compound	symmetry	system	functional	volume [Å³ per atom]	lab value
SrAl₂Ge₂	P-3m1, #164	-	DFT-PBE	23.7	-
InAl₃P₄	P-43m, #215	-	GFN1-xTB (tight binding)	22.6	-
purple plague (AuAl₂)	Fm-3m, #225	at p = 2.5 GPa	EAM (force field)	19.2	AuAl2 (Fm-3m) at ambient pressure: volume 18.00 Å³/atom (diffraction)
α-beryllium sulfate	-	(001) plane strained biaxially by -2.4%	PET-MAD-S 1.6 (machine-learned potential)	11.3	unstrained BeSO4 (I-4): volume 11.59 Å³/atom (diffraction)
cubic lithium sulfide	-	-	LDA+SOC	14.6	volume 15.62 Å³/atom (diffraction)
zinc-blende ZnS	-	at p = 10 GPa	DFT-PBEsol	17.4	ZnS (F-43m) at ambient pressure: volume 20.51 Å³/atom (diffraction)
molybdenum phosphide (MoP)	P-6m2, #187	uniaxial [1-100] strain of +1.5%	DFT (LDA)	14.1	unstrained MoP (P-6m2): volume 14.35 Å³/atom (diffraction)
rock-salt titanium nitride	-	-	DFT-PBE	9.6	volume 9.49 Å³/atom (diffraction)
MoW₂	I4/mmm, #139	-	DFT-r2SCAN	15.8	-
CsAu₃Se₂	P-3m1, #164	-	PET-OMat-S (machine-learned potential)	34.7	volume 29.64 Å³/atom (diffraction)
zirconium monosulfide (ZrS)	P4/nmm, #129	-	DFT-r2SCAN	18.0	volume 19.88 Å³/atom (diffraction)
pyrite iron disulfide	Pa-3, #205	at p = 20 GPa	DFT-PBEsol	11.5	FeS2 (Pa-3) at ambient pressure: volume 13.24 Å³/atom (diffraction)
BaAgBi	P6₃/mmc, #194	-	DFT-PBEsol	31.9	volume 32.39 Å³/atom (diffraction)
SrGaGeH	P3m1, #156	-	DFT-PBE	19.8	-
A15 Nb₃Os	Pm-3n, #223	-	revPBE	17.3	volume 16.79 Å³/atom (diffraction)
L12 AuCu3	Pm-3m	-	DFT-PBEsol	12.7	volume 13.08 Å³/atom (diffraction)
zinc-blende AlAs	F-43m	-0.75% biaxial strain in the (110) plane	DFT-PBE	23.3	unstrained AlAs (F-43m): volume 22.67 Å³/atom (diffraction)
RuO2	P42/mnm	-	PET-OMAD-S (machine-learned potential)	10.3	volume 10.46 Å³/atom (diffraction)
CdMgSSe	P3m1, #156	-	PET-OMat-S (machine-learned potential)	26.5	-
CoRuAl2	P4/mmm	1 + 1 superlattice	DFT-PBEsol	12.3	-
Ru₂RhAg	P3m1, #156	-	DFT-PBEsol	14.2	-
wurtzite zinc oxide	P6₃mc, #186	at p = 2 GPa	DFT-PBE	12.2	ZnO (P63mc) at ambient pressure: volume 11.90 Å³/atom (293 K, diffraction)
coloradoite (mercury telluride)	-	-	DFT (LDA)	33.2	volume 33.50 Å³/atom (diffraction)
MgCdTe₂	P-4m2, #115	-	r2SCAN+D4	34.1	-